Calculated properties

PET-OMat-S+D3(BJ) (machine-learned potential) run on wurtzite ZnO [P63mc], +1.5% uniaxial strain along [11-20] finished: volume = 12.2 Å³/atom [experiment: unstrained ZnO (P63mc): volume 11.80 Å³/atom (diffraction)]
PET-OMat-S (machine-learned potential) run on nickel tantalum oxide NiTa2O6 [P-1, No. 2], (001) biaxial strain, ε = +1% finished: volume = 13.1 Å³/atom [experiment: unstrained NiTa2O6 (P42/mnm): volume 11.33 Å³/atom (diffraction)]
r2SCAN+D3(BJ) run on ReSTe [R3m, No. 160] finished: volume = 20.6 Å³/atom [experiment: ReSTe (F-43m): volume 21.11 Å³/atom (296 K, diffraction)]
PBEsol run on CSi7 [P-4m2, No. 115] finished: volume = 17.3 Å³/atom
r2SCAN+D3(BJ) run on BiCs3SbBr9 [P3m1, No. 156] finished: volume = 37.7 Å³/atom
MACE-MPA-0 (machine-learned potential) run on CdMg2Ge3O6 [Cm, No. 8] finished: volume = 15.9 Å³/atom
PBEsol run on GeO2 [P6_422, No. 181] finished: volume = 16.4 Å³/atom [experiment: GeO2 (P42/mnm): volume 9.26 Å³/atom (diffraction)]
PBE run on AlIn7P2As6 [Pm, No. 6] finished: volume = 28.0 Å³/atom
MACE-MPA-0 (machine-learned potential) run on indium gallium aluminum nitride In3Ga2AlN6 [Cm, No. 8] finished: volume = 13.6 Å³/atom
PBE run on Cd2SO4 [P2/c] finished: volume = 17.8 Å³/atom
PBEsol run on Zn6SeS2Te3 [P31m, No. 157] finished: volume = 24.0 Å³/atom
r2SCAN run on α-W finished: volume = 15.7 Å³/atom [experiment: volume 15.85 Å³/atom (298 K, diffraction)]
AM05 run on PbCsBr2Cl [P4/mmm, No. 123], (110) biaxial strain, ε = -1% finished: volume = 39.0 Å³/atom
PBE run on MgLaHg2 [Fm-3m] finished: volume = 25.8 Å³/atom
PET-OMAD-S+D3(BJ) (machine-learned potential) run on beta-Sn3N4 [P63/m], -3% biaxial strain in the (0001) plane finished: volume = 15.7 Å³/atom
r2SCAN run on LaIr3Ge2 [P6/mmm], +1.5% uniaxial strain along [1-100] finished: volume = 17.8 Å³/atom
r2SCAN run on titanium niobium nitride Ti4NbN5 [I4/m, No. 87], (001) biaxial strain, ε = -1.5% finished: volume = 9.6 Å³/atom
PBEsol run on Sr2MgWO6 [I4/m], -1% biaxial strain in the (001) plane finished: volume = 12.3 Å³/atom
MACE-MPA-0 (machine-learned potential) run on MgSrOS [R3m, No. 160] finished: volume = 17.7 Å³/atom
r2SCAN+rVV10 run on lead zinc sulfide PbZnS2 [P-6m2, No. 187] finished: volume = 27.7 Å³/atom
SevenNet-0 (machine-learned potential) run on TaLi2SbO6 [R3, No. 146], (11-20) biaxial strain, ε = +1.2% finished: volume = 11.0 Å³/atom
PBEsol run on lead tin titanium oxide Pb2SnTiO6 [Amm2, No. 38] finished: volume = 13.1 Å³/atom
r2SCAN run on LuLaRu6Si4 [P6/mmm], at 3 GPa finished: volume = 16.0 Å³/atom
PET-OMAD-S (machine-learned potential) run on tungsten molybdenum sulfide W2MoS9 [Cmmm, No. 65] finished: volume = 27.0 Å³/atom
PBE run on barium iron niobium oxide Ba2FeNbO6 [Amm2, No. 38], (001) biaxial strain, ε = +0.8% finished: volume = 13.9 Å³/atom
PBE run on Hg2Mg2TeSe3 [R3m, No. 160] finished: volume = 31.2 Å³/atom
PBEsol run on MnPd2As [Fm-3m] finished: volume = 14.8 Å³/atom
PET-MAD-S 1.6 (machine-learned potential) run on HfZrTiN3 [Imm2], +1.6% biaxial strain in the (001) plane finished: volume = 11.4 Å³/atom
PET-OMat-S+D3(BJ) (machine-learned potential) run on InSbSeTe2 [R3m, No. 160], uniaxial strain ∥ [1-100]: -0.75% finished: volume = 28.7 Å³/atom
PBE run on Ti [Fm-3m, No. 225] finished: volume = 17.3 Å³/atom [experiment: Ti (P63/mmc): volume 17.64 Å³/atom (diffraction)]
MACE-MPA-0+D3(BJ) (machine-learned potential) run on strontium tin oxide SrSnO3 [Imma, No. 74], (001) biaxial strain, ε = -0.75% finished: volume = 13.3 Å³/atom [experiment: unstrained SrSnO3 (Pnma): volume 13.13 Å³/atom (diffraction)]
Stillinger-Weber (force field) run on CdZn5S6 [Cm], +1.6% biaxial strain in the (100) plane finished: volume = 21.0 Å³/atom